Computed values

Task: estimate the r²SCAN result for KNaCdTe$_{2}$ in I-4m2.
Answer: lattice parameter a 4.708 Å, c-axis lattice parameter 15.36 Å, ρ$_{calc}$ 4.190 g/cm3 and mean nearest-neighbor separation 3.146 Å

Task: estimate the r²SCAN result for InGaN$_{2}$ in I-42d.
Answer: lattice parameter a 4.777 Å, c-axis lattice parameter 9.379 Å, ρ$_{calc}$ 6.596 g/cm3, mean nearest-neighbor separation 2.011 Å, shortest bond length from Ga to its first coordination sphere 1.961 Å and maximum first-shell Ga–neighbour separation r$_{max}$ 1.961 Å

Task: estimate the r2SCAN+D3(BJ) result for γ-selenious anhydride in Pmc2$_{1}$.
Answer: lattice parameter a 5.088 Å, lattice constant b 4.509 Å, c-axis lattice parameter 14.78 Å, ρ$_{calc}$ 4.348 g/cm3 and mean nearest-neighbor separation 1.683 Å
In the lab, SeO2 (downeyite, P42/mbc) shows a density of 4.161 g/cm³ (X-ray).

Task: estimate the r²SCAN result for Mg$_{4}$SeTe$_{3}$ in I-42m ((001) biaxial strain, ε = +1.6%).
Answer: lattice parameter a 6.440 Å, c-axis lattice parameter 12.37 Å, ρ$_{calc}$ 3.620 g/cm3, mean nearest-neighbor separation 2.683 Å, shortest bond length from Mg to its first coordination sphere 2.612 Å and maximum first-shell Mg–neighbour separation r$_{max}$ 2.816 Å

Task: estimate the r2SCAN+D3(BJ) result for HfSHBr in R3m.
Answer: lattice parameter a 3.513 Å, c-axis lattice parameter 19.83 Å, ρ$_{calc}$ 6.850 g/cm3, mean nearest-neighbor separation 2.332 Å and average distance between S and its 6 nearest neighbours 2.595 Å

Task: estimate the r²SCAN result for Ta2Mo in P4/nmm.
Answer: lattice parameter a 3.227 Å, c-axis lattice parameter 9.870 Å, ρ$_{calc}$ 14.80 g/cm3 and mean nearest-neighbor separation 2.795 Å

Q: What does r²SCAN give for marcasite FeS2 in Pnnm (+1.5% biaxial strain in the (001) plane)?
A: The lattice parameter a is 4.495 Å, the lattice constant b is 5.482 Å, the c-axis lattice parameter is 3.358 Å, the ρ$_{calc}$ is 4.816 g/cm3, the mean nearest-neighbor separation is 2.238 Å and the shortest bond length from S to its first coordination sphere is 2.229 Å.
In experiments on FeS2 (marcasite, Pnnm), a = 4.447, b = 5.429, c = 3.385 Å (single crystal, 160 K, Pnnm setting, single-crystal X-ray diffraction, on the paper's own axes). In experiments on unstrained FeS2 (marcasite, Pnnm), the density is 4.9 g/cm³ (specific gravity).

Task: estimate the HSE result for Ba$_{2}$PbF$_{6}$ in Immm ((010) biaxial strain, ε = -0.8%).
Answer: lattice parameter a 4.302 Å, lattice constant b 6.165 Å, c-axis lattice parameter 12.86 Å, ρ$_{calc}$ 5.803 g/cm3, mean nearest-neighbor separation 2.606 Å and shortest bond length from Pb to its first coordination sphere 2.581 Å

Q: What does r²SCAN give for molybdenum dinitride in P-6m2 (at 4 GPa)?
A: The lattice parameter a is 2.896 Å, the c-axis lattice parameter is 3.873 Å, the ρ$_{calc}$ is 7.319 g/cm3, the mean nearest-neighbor separation is 1.621 Å, the shortest bond length from Mo to its first coordination sphere is 2.082 Å and the maximum first-shell Mo–neighbour separation r$_{max}$ is 2.082 Å.

Task: estimate the r²SCAN result for WRu$_{2}$Ni in P4/mmm (+2% strain applied along the [001] axis).
Answer: lattice parameter a 3.792 Å, c-axis lattice parameter 3.716 Å, ρ$_{calc}$ 13.82 g/cm3, mean nearest-neighbor separation 2.655 Å, shortest bond length from Ru to its first coordination sphere 2.655 Å and maximum first-shell Ru–neighbour separation r$_{max}$ 2.682 Å

Q: What does r²SCAN give for Ti$_{2}$Ge$_{5}$C$_{7}$ in R3m ((0001) biaxial strain, ε = -2.4%)?
A: The lattice parameter a is 3.182 Å, the c-axis lattice parameter is 56.75 Å, the ρ$_{calc}$ is 5.436 g/cm3, the mean nearest-neighbor separation is 1.962 Å, the shortest bond length from C to its first coordination sphere is 1.951 Å and the maximum first-shell C–neighbour separation r$_{max}$ is 2.070 Å.

Q: What does r²SCAN give for InGaAlVAs$_{4}$ in Pm (+1.6% strain applied along the [100] axis)?
A: The lattice parameter a is 7.141 Å, the lattice constant b is 4.083 Å, the c-axis lattice parameter is 7.137 Å, the ρ$_{calc}$ is 4.756 g/cm3, the mean nearest-neighbor separation is 2.487 Å and the shortest bond length from As to its first coordination sphere is 2.447 Å.

Task: estimate the r²SCAN result for yttrium monosilicide in P2$_{1}$/m.
Answer: lattice parameter a 4.287 Å, lattice constant b 3.840 Å, c-axis lattice parameter 5.698 Å, ρ$_{calc}$ 4.470 g/cm3, mean nearest-neighbor separation 2.728 Å and average distance between Si and its 2 nearest neighbours 2.498 Å
When YSi (Bf, Cmcm) is measured, the density is 4.5 g/cm³.

Q: What does r²SCAN give for CuPt-ordered InAlP$_{2}$ in R3m (+2% strain applied along the [0001] axis)?
A: The lattice parameter a is 4.001 Å, the c-axis lattice parameter is 20.12 Å, the ρ$_{calc}$ is 3.639 g/cm3, the mean nearest-neighbor separation is 2.425 Å, the shortest bond length from In to its first coordination sphere is 2.514 Å and the maximum first-shell In–neighbour separation r$_{max}$ is 2.586 Å.

Task: estimate the r²SCAN result for Be$_{4}$Se$_{3}$O in P-43m.
Answer: lattice parameter a 4.834 Å, ρ$_{calc}$ 4.248 g/cm3, mean nearest-neighbor separation 1.946 Å, shortest bond length from Se to its first coordination sphere 2.215 Å and maximum first-shell Se–neighbour separation r$_{max}$ 2.215 Å

Q: What does r²SCAN give for HfSeH$_{2}$ in Pmn2$_{1}$ (+1% strain applied along the [100] axis)?
A: The lattice parameter a is 3.521 Å, the lattice constant b is 4.999 Å, the c-axis lattice parameter is 5.478 Å, the ρ$_{calc}$ is 8.938 g/cm3, the mean nearest-neighbor separation is 2.138 Å and the shortest bond length from H to its first coordination sphere is 2.000 Å.

Task: estimate the r²SCAN result for Ga$_{3}$BP$_{4}$ in P-4m2.
Answer: lattice parameter a 3.667 Å, c-axis lattice parameter 10.66 Å, ρ$_{calc}$ 3.986 g/cm3 and mean nearest-neighbor separation 2.242 Å

Task: estimate the r²SCAN result for Sn$_{2}$SiC in P3m1 (+2% strain applied along the [0001] axis).
Answer: lattice parameter a 3.873 Å, c-axis lattice parameter 6.675 Å, ρ$_{calc}$ 5.315 g/cm3, mean nearest-neighbor separation 2.326 Å, shortest bond length from C to its first coordination sphere 2.233 Å and maximum first-shell C–neighbour separation r$_{max}$ 2.332 Å

Q: What does r2SCAN+D3(BJ) give for In3GaSe4 in R3m (+3% biaxial strain in the (0001) plane)?
A: The lattice parameter a is 4.070 Å, the c-axis lattice parameter is 49.02 Å, the ρ$_{calc}$ is 5.172 g/cm3, the mean nearest-neighbor separation is 2.626 Å, the shortest bond length from Ga to its first coordination sphere is 2.560 Å and the maximum first-shell Ga–neighbour separation r$_{max}$ is 2.621 Å.

Q: What does r²SCAN give for Hf$_{2}$SnSb$_{3}$ in P-4m2?
A: The lattice parameter a is 4.057 Å, the c-axis lattice parameter is 8.683 Å, the ρ$_{calc}$ is 9.770 g/cm3, the mean nearest-neighbor separation is 2.970 Å and the average distance between Sb and its 5 nearest neighbours is 2.998 Å.

Task: estimate the r²SCAN result for Mg$_{2}$InN in P6$_{3}$/mmc.
Answer: lattice parameter a 3.212 Å, c-axis lattice parameter 15.22 Å, ρ$_{calc}$ 4.334 g/cm3 and mean nearest-neighbor separation 2.392 Å

Q: What does HSE give for PbRuTeO6 in P312?
A: The lattice parameter a is 5.234 Å, the c-axis lattice parameter is 5.417 Å, the ρ$_{calc}$ is 6.873 g/cm3, the mean nearest-neighbor separation is 2.010 Å, the shortest bond length from Pb to its first coordination sphere is 2.576 Å and the maximum first-shell Pb–neighbour separation r$_{max}$ is 2.576 Å.

Task: estimate the HSE06+D3 result for InGaSSe in Pm.
Answer: lattice parameter a 6.634 Å, lattice constant b 3.809 Å, c-axis lattice parameter 8.543 Å, ρ$_{calc}$ 4.727 g/cm3, mean nearest-neighbor separation 2.446 Å and angle between the a and c axes of the conventional cell 105.9 deg

Task: estimate the r2SCAN+D3(BJ) result for PtS$_{2}$Cl$_{6}$ in P-1 (at 6 GPa).
Answer: lattice parameter a 4.717 Å, lattice constant b 5.511 Å, c-axis lattice parameter 7.544 Å, ρ$_{calc}$ 4.250 g/cm3, mean nearest-neighbor separation 2.104 Å and shortest bond length from Pt to its first coordination sphere 2.242 Å
As measured, PtS2Cl6 (P-1) has a = 4.339, b = 6.821, c = 8.174 Å (on the paper's own axes).

Task: estimate the r²SCAN result for SrCu$_{4}$As$_{2}$ in R-3m.
Answer: lattice parameter a 4.157 Å, c-axis lattice parameter 23.62 Å, ρ$_{calc}$ 6.931 g/cm3 and mean nearest-neighbor separation 2.538 Å
As measured, it has a = 4.203, c = 23.452 Å (diffraction).

Q: What does r²SCAN give for KLaTl$_{2}$I$_{6}$ in R3?
A: The lattice parameter a is 8.724 Å, the c-axis lattice parameter is 22.47 Å, the ρ$_{calc}$ is 4.534 g/cm3 and the mean nearest-neighbor separation is 3.280 Å.

Q: What does r²SCAN give for Cd$_{2}$Sn$_{2}$As$_{2}$BiSb in C2 (+2.4% strain applied along the [100] axis)?
A: The lattice parameter a is 14.55 Å, the lattice constant b is 6.227 Å, the c-axis lattice parameter is 6.446 Å, the ρ$_{calc}$ is 6.030 g/cm3, the mean nearest-neighbor separation is 2.717 Å and the shortest bond length from Bi to its first coordination sphere is 2.894 Å.

Task: estimate the HSE06+D3 result for YVS$_{4}$ in P-1.
Answer: lattice parameter a 6.511 Å, lattice constant b 6.720 Å, c-axis lattice parameter 6.965 Å, ρ$_{calc}$ 2.963 g/cm3, mean nearest-neighbor separation 2.218 Å and shortest bond length from V to its first coordination sphere 2.085 Å

Q: What does r²SCAN give for aluminium arsenide in P4$_{2}$/mnm (-3.6% strain applied along the [110] axis)?
A: The lattice parameter a is 6.815 Å, the c-axis lattice parameter is 4.065 Å, the ρ$_{calc}$ is 3.590 g/cm3, the mean nearest-neighbor separation is 2.434 Å, the shortest bond length from As to its first coordination sphere is 2.425 Å and the maximum first-shell As–neighbour separation r$_{max}$ is 2.464 Å.
Measurements on unstrained AlAs (cubic, F-43m) find a density of 3.76 g/cm³ (300 K).

Q: What does r²SCAN give for V$_{2}$Ir$_{3}$Al in P4/mmm?
A: The lattice parameter a is 2.799 Å, the c-axis lattice parameter is 10.41 Å, the ρ$_{calc}$ is 14.36 g/cm3 and the mean nearest-neighbor separation is 2.620 Å.

Task: estimate the r²SCAN result for Cd2Sc3InO8 in R-3m (-3.6% biaxial strain in the (0001) plane).
Answer: lattice parameter a 6.162 Å, c-axis lattice parameter 16.19 Å, ρ$_{calc}$ 5.637 g/cm3, mean nearest-neighbor separation 2.107 Å, shortest bond length from O to its first coordination sphere 2.082 Å and maximum first-shell O–neighbour separation r$_{max}$ 2.171 Å

Task: estimate the r²SCAN result for Ta7Ir in Pm-3.
Answer: lattice parameter a 5.206 Å, ρ$_{calc}$ 17.17 g/cm3 and mean nearest-neighbor separation 2.660 Å